* tetragonal NiLiO₂ (P4/mmm): vdW-DF B0 150 GPa
* Ta3B2Si (P-3m1): LDA volume 13.2 Å³ per atom
* wurtzite CuI (P6₃mc), [0001] axis strained uniaxially by +3%: GGA-PBEsol theoretical direct gap Eg,dir 0.935 eV [experiment: unstrained CuI (γ, F-43m): band gap = 3.1 eV (direct)]
* cubic PbFeRu₂ (Fm3̄m): revPBE net spin moment 1.06 μB/atom
* trigonal ReSnSe₄ (P3̄m1): r2SCAN+rVV10 electronic DOS in a window of about ±0.2 eV centered on the Fermi energy 0.359 states/eV per atom, spin polarisation of the electronic states near the Fermi level 6.93 %, max. atomic spin moment ms 2.303 μB
* cubic BiFeRu₂ (Fm3̄m): BLYP net spin moment 1.14 μB/atom
* spinel MoNa₂O₄, [001] axis strained uniaxially by -1%: r²SCAN low-frequency dielectric constant 5.9 [experiment: unstrained MoNa2O4 (α, Fd-3m): static permittivity = 4.1 (ceramic, at 13.394 GHz, sintered at 660 °C)]
* Ru2IrCuAl4 (Pmmm), +0.75% biaxial strain in the (100) plane: SevenNet-l3i5 (machine-learned potential) strain energy per atom 1.221 meV atom⁻¹, average in-plane stress (tensile positive) 1.924 GPa
* BaLaAu10 (Pmmm): GGA-PBEsol volume 21.3 Å³ per atom
* stannite SnMnCu₂Se₄ (I4̄2m), at the lattice parameters of Cu₂HgSnSe₄: GGA-PBEsol electronic DOS in a window of about ±0.2 eV centered on the Fermi energy 0.203 states/eV per atom, spin polarisation of the electronic states near the Fermi level 8.76 %, max. atomic spin moment ms 4.103 μB
* ZrTi2Si2Ge (Cmmm): r2SCAN+rVV10 volume 16.1 Å³ per atom
* Cs2LiTiF6 (Fm-3m), at 3 GPa: LDA net spin moment 0.10 μB/atom
* rhombohedral NbZr (R3̄m): PET-OMAD-S (machine-learned potential) volume 19.9 Å³ per atom
* Fe2Co3Ni3 (Pmmm): EAM (force field) (remark: without LO-TO splitting) maximum zone-center phonon frequency (no LO-TO splitting) 311 1/cm
* orthorhombic Ti₂S₃O (Amm2), [010] axis strained uniaxially by +0.8%: GGA-PBEsol volume 16.3 Å³ per atom
* monoclinic ordered Ge₂.₅Sn₀.₅N₄ (Pm), +1% biaxial strain in (100), no Poisson relaxation: HSE theoretical direct gap Eg,dir 2.526 eV
* monoclinic Sn₂NiCu₂Ag₃ (Pm), biaxially strained by +3% in the (001) plane: GGA-PBE theoretical VBM–CBM gap 0.00 eV
* Bi₂Te₂Se, sheet: r²SCAN ionization potential (IP) 5.70 eV
* Co2CuNi (Cmmm): PW91 electronic DOS in a window of about ±0.2 eV centered on the Fermi energy 1.122 states/eV per atom, average vF 2.687 10⁵ m/s, spin polarisation of the electronic states near the Fermi level -71.23 %, max. atomic spin moment ms 1.662 μB
* tetragonal BiY₂O₂ (I4/mmm): PET-OMAD-S (machine-learned potential) lowest ω_opt(Γ) (< 0 if imaginary) 59.28 1/cm
* 10H-SiC (P3m1), [0001] axis strained uniaxially by -3.6%: LAK theoretical direct gap Eg,dir 3.984 eV [experiment: unstrained SiC (cubic, F-43m): smallest direct gap = 6.0 eV (300 K)]
* tetragonal V₂CN (P4/mmm), biaxially strained by -1.6% in the (110) plane: GGA-PBE lowest ω_opt(Γ) (< 0 if imaginary) 178.0 1/cm
* rhombohedral ordered GaSe₀.₅S₀.₅ (R3m), sheared by +3.38% between the [11̄00] and [0001] axes: LDA (VWN) orientationally averaged effective hole mass (harmonic average) 0.264 mₑ
* rhombohedral Ti₂SrB₂O₇ (R32), at the lattice parameters of SrAl₂B₂O₇: r²SCAN average distance from each atom to its closest neighbor 1.545 Å, average distance from the Ti site to its 4 nearest neighbors 1.878 Å
* trigonal ordered Cd₀.₅Hg₀.₅S₀.₅Se₀.₅ (P3m1), +1.6% strain along the [0001] axis, no transverse cell relaxation: PBEsol+D3 theoretical direct gap Eg,dir 0.154 eV
* Pd3Ag3Sn2 (Pmm2), on the lattice of Ni3Ag3Sn2: GGA-PBE average distance from each atom to its closest neighbor 2.753 Å, average distance from the Pd site to its 12 nearest neighbors 2.837 Å
* LaIn3B4O12 (R32): r²SCAN (remark: doubtful: it includes the strain energy of another functional's geometry) heat of formation -2.56 eV/atom
* orthorhombic In₂Ag₂Au (Aea2), external pressure of 8 GPa: LAK (remark: doubtful) electronic DOS in a window of about ±0.2 eV centered on the Fermi energy 0.355 states/eV per atom
* NiAgAl2 (R3m), -3% biaxial strain in the (0001) plane: PW91 electronic DOS in a window of about ±0.2 eV centered on the Fermi energy 0.458 states/eV per atom, average vF 5.291 10⁵ m/s, average in-plane stress (tensile positive) -7.103 GPa
* zinc-blende GaAs: GGA-PBE volume 23.7 Å³ per atom [experiment: volume = 22.59 Å³/atom (diffraction)]
* hexagonal WSeS (P6̄m2), +2.4% biaxial strain in (0001), no Poisson relaxation: LDA theoretical direct gap Eg,dir 1.266 eV [experiment: WSeS (alloy, P63/mmc): optical gap = 1.77 eV (1 layer, micro-photoluminescence peak)]
* InGaAlP3 (Pmm2): PET-OMat-S (machine-learned potential) elastic-constant Debye temperature TD 387.4 K